Benchmark for NaC2N3 (P21/c)

Volume
- calculated, r2SCAN meta-GGA: 12.42 Å³/atom
- measured: 12.49 Å³/atom (295 K, diffraction)